First-principles data

## tetragonal Al14Ca12O33 in I-4, structure from r2SCAN relaxation
mTASK results
computed minimum direct energy gap: 4.90 eV
measured: Al14Ca12O33 (I-43d): band gap = 7.0 eV (stoichiometric insulating C12A7, approximate)

## α-WCl6
HSE06, corrected for spin-orbit coupling results
computed minimum direct energy gap: 2.90 eV

## mullite-type PbAlO4B
r²SCANh results
computed minimum direct energy gap: 4.20 eV

## monoclinic NaH3Se2O6 in P2_1/c, structure from r2SCAN relaxation
G0W0@HSE06 results
computed minimum direct energy gap: 7.94 eV
measured: optical gap = 4.9 eV (single crystal, 298 K, approximate value, optical absorption edge)

## monoclinic NbInCa2O6 in P2_1/c
HSEsol results
computed minimum direct energy gap: 5.43 eV

## tetragonal InPS4 in I-4, structure from r2SCAN relaxation
mBJ results
computed minimum direct energy gap: 3.37 eV
measured: band gap = 3.44 eV

## FeNdO3 perovskite, based on the r²SCAN + U crystal structure
mBJ results
remark: 4f levels left out
computed minimum direct energy gap: 2.61 eV
measured: optical gap = 2.06 eV (orthorhombic)

## orthorhombic Cu3SbSe3 in Pnma
B3LYP results
computed minimum direct energy gap: 2.09 eV

## orthorhombic InSmBa2Te5 in Cmc2_1
PBE0 results
remark: 4f levels left out
computed minimum direct energy gap: 2.04 eV

## pyrite FeS2 in Pa-3
r²SCAN0 results
computed minimum direct energy gap: 4.07 eV

## tetragonal KIO4 in I4_1/a
HSEsol results
computed minimum direct energy gap: 4.54 eV

## AlN in F-43m
HSE06+D3 results
computed minimum direct energy gap: 5.81 eV
measured: AlN (F-43m): smallest direct gap = 5.93 eV (film, spectroscopic ellipsometry)

## marcasite-type OsP2 in Pnnm
optB86b-vdW results
computed minimum direct energy gap: 1.08 eV

## orthorhombic MoI2 in Cmce
HSE06, corrected for spin-orbit coupling results
remark: it relaxed far from the starting structure
computed minimum direct energy gap: 2.46 eV

## tetragonal PtS
MS2 results
computed minimum direct energy gap: 0.71 eV
measured: band gap = 0.64 eV (tetragonal, B17, polycrystal, thermal gap, p-type)

## δ-PbCsI3 in Pnma
r²SCANh results
computed minimum direct energy gap: 3.42 eV

## orthorhombic WAg2O4 in Pnn2, structure from r2SCAN relaxation
CAM-B3LYP results
computed minimum direct energy gap: 6.03 eV
measured: optical gap = 3.22 eV (at an unstated temperature, on a commercial sample)

## rhombohedral SnP2S6 in R3
HSE06+D3 results
computed minimum direct energy gap: 2.44 eV

## Tl2TeI6 in P21/c, on the r2SCAN+rVV10 structure
G0W0@r²SCAN results
computed minimum direct energy gap: 2.59 eV
measured: optical gap = 1.47 eV (optical)

## monoclinic WCaSr2O6 in P2_1/c, structure from r2SCAN relaxation
CAM-B3LYP results
computed minimum direct energy gap: 7.85 eV
measured: band gap = 3.51 eV (double perovskite, powder, optical gap quoted from earlier work)

## monoclinic Nb2CuTl3Se12 in P2_1/c, geometry optimized at the r²SCAN+rVV10 level
r²SCAN0 results
computed minimum direct energy gap: 2.50 eV

## rhombohedral YCsTe3O8 in R-3
HSE06, corrected for spin-orbit coupling results
computed minimum direct energy gap: 4.74 eV

## gamma-CuBr in F-43m, structure from r2SCAN relaxation
GLLB-SC results
computed minimum direct energy gap: 2.15 eV
measured: band gap = 2.94 eV (cubic, 300 K, direct)

## orthorhombic Ag8GeS6 in Pna2_1
hybrid DFT (HSE06) results
computed minimum direct energy gap: 1.53 eV
measured: band gap = 1.4 eV (single crystal)

## monoclinic Ga2MgS4 in C2/c
r²SCANh results
computed minimum direct energy gap: 3.31 eV

## Ni2SiO4 in Fd-3m
HSE06+D3 results
remark: D3 may have made this false
computed minimum direct energy gap: 5.00 eV

## Ag3PO4 in P-43n, on the r2SCAN structure
hybrid DFT (HSE06) results
computed minimum direct energy gap: 1.91 eV

## monoclinic Zn2MoO7Se in P2_1, structure from r2SCAN relaxation
G0W0@r²SCAN results
computed minimum direct energy gap: 6.25 eV

## half-Heusler NiHoSb
hybrid DFT (HSE06) results
remark: 4f levels left out
computed minimum direct energy gap: 1.54 eV

## orthorhombic SmCsGeSe4 in P2_12_12_1
HSE06+D3 results
remark: 4f levels left out
computed minimum direct energy gap: 2.61 eV
measured: band gap = 2.2 eV

## tetragonal ThOTe in P4/nmm
PBE0 results
remark: it relaxed far from the starting structure
computed minimum direct energy gap: 2.05 eV
measured: optical gap = 1.45 eV (at an unstated temperature, by optical absorption, on a single crystal)

## anti-La2O3-type Mg3Sb2, geometry optimized at the r²SCAN+rVV10 level
G0W0@r²SCAN results
computed minimum direct energy gap: 2.10 eV